First-principles data

| Compound | Symmetry | Case | experimental value | Theory | Remark | Result |
|---|---|---|---|---|---|---|
| MoCo2 | - | (001) film, about 8 Å thick ({0001} on the underlying hexagonal axes), with Ni for the outermost Co | - | DFT-HSE06 | - | calculated energy gap 0.00 eV |
| hexagonal Ir1 V3 Zr2(10-10) surface | P63/mmc | slab thickness = 13.3 Å | - | r²SCAN+SOC | doubtful: it includes the strain energy of another functional's geometry | surface energy γ 2.48 J/m^2 |
| monoclinic Ba1 Ca4 Te5(110) surface | C2/m | slab thickness = 8.6 Å | - | PBEsol+D3 | - | E_vac − E_CBM 2.38 eV |
| monoclinic Bi1 Cl5 Hg4 S2 | P21 | Cd-for-Hg substitution (site 2 of 4), 1 of 8 replaced | undoped Bi1 Cl5 Hg4 S2 (P21): band gap 2.52 eV (powder, diffuse reflectance) | DFT-PBEsol | - | calculated maximum gap around the Fermi energy 2.408 eV; calculated energy gap between occupied and unoccupied states 2.408 eV |
| InGaAs2 | R-3m | (11-20) surface, 7.7 Å film | - | DFT-r2SCAN | - | mean nearest-neighbour (NN) spacing 2.605 angstrom; film thickness (nucleus to nucleus) 6.786 angstrom; shortest interatomic contact 2.473 angstrom |
| hexagonal diamond Si | - | Au at a substitutional site, 1 of 48 replaced | - | DFT (LDA) | doubtful | cell spin magnetic moment 0.000 μB; largest local magnetic moment (spin contribution) 0.000 μB |
| tetragonal B2 C1 V5 | I4/mcm | neutral native B interstitial, 32-atom cell, μi = μi(pure element) | - | DFT-r2SCAN | - | E_form 0.64 eV |
| monoclinic Cu1 La1 Pd1 Sn2(100) surface | P21/m | slab thickness = 9.1 Å | - | DFT-PBEsol | - | density of states within about 0.2 eV of the Fermi energy 0.618 states/eV per atom |
| tetragonal Al2 Ga1 Mn1 | P42/mnm | - | - | DFT-r2SCAN | - | calculated energy gap 0.16 eV |
| Ca2RhPd3Ge4 | P-4m2 | neutral Rh vacancy, 40-atom cell | - | DFT-HSE06 | - | density of states within about 0.4 eV of the Fermi energy 0.357 states/eV per atom |
| triclinic Sb2 Ti8 Zn1 | P-1 | neutral missing Ti atom (site 3 of 4), 33-atom cell, μi = μi(pure element) | - | PET-OMAD-S (machine-learned potential) | - | E_form 1.62 eV |
| tetragonal O5 Sc2 Si1 | I41/amd | neutral missing Sc atom, 32-atom cell, μi = μi(pure element) | - | BEEF-vdW | doubtful: it includes the strain energy of another functional's geometry | E_form 12.56 eV |
| Mo3SnS7Te | P3m1 | - | - | DFT-HSE06 | doubtful: it includes the strain energy of another functional's geometry | heat of formation -0.56 eV/atom |
| Fe3Ni | Pm-3n | - | - | DFT-PBEsol | - | density of states within about 0.4 eV of the Fermi energy 1.071 states/eV per atom; spin polarization P close to the Fermi level -39.18 %; largest local magnetic moment (spin contribution) 2.489 μB |
| stannite-type Cu2CdSiTe4 | - | Se-for-Te substitution, 1 of 16 replaced | - | DFT-HSE06 | doubtful: it includes the strain energy of another functional's geometry | substitutional energy -0.32 eV |
| tetragonal In1 Pu2 Rh2(100) surface | P4/mbm | slab thickness = 11.1 Å | - | DFT (LDA) | - | WF 3.46 eV |
| monoclinic Al5 Ni2 Ti4 | P2/m | - | - | DFT-r2SCAN | - | calculated energy gap 0.00 eV |
| L12 TiPt3 | - | Sc-for-Pt substitution, x_Sc = 3.7% | - | DFT-r2SCAN | - | density of states within about 0.4 eV of the Fermi energy 0.684 states/eV per atom |
| MgCd5S4Te2 | Cm | Cu substituting for Cd (site 3 of 5), 1 in 15 | - | r²SCAN+D3(BJ) | doubtful | substitutional energy 1.38 eV |
| hexagonal Ca1 Ni1 Si2 | P63/mmc | - | - | SevenNet-0 (machine-learned potential) | - | volume 17.5 Å3/atom |
| monoclinic Al6 Au1 Pd5(001) surface | P2/m | slab thickness = 19.5 Å | - | HSEsol | - | WF 4.92 eV |
| hexagonal C1 In1 Nb1 Ta1 | P-6m2 | - | - | DFT-PBEsol | - | density of states within about 0.2 eV of the Fermi energy 0.414 states/eV per atom; G_Hill 109.7 GPa; modulus of elasticity (Hill average) 273.4 GPa; single-crystal elastic constant C11 322.8 GPa; single-crystal elastic constant C12 88.27 GPa; single-crystal elastic constant C13 124.3 GPa |
| monoclinic Al2 Hf3 In1 Ni1 Rh2 | Cm | - | - | r²SCAN+rVV10 | - | density of states within about 0.4 eV of the Fermi energy 0.442 states/eV per atom |
| cubic B3 Cs1 H3 | Fm-3m | neutral missing Cs atom, 28-atom cell, μi = μi(pure element) | - | DFT-PBEsol | - | E_form 4.29 eV |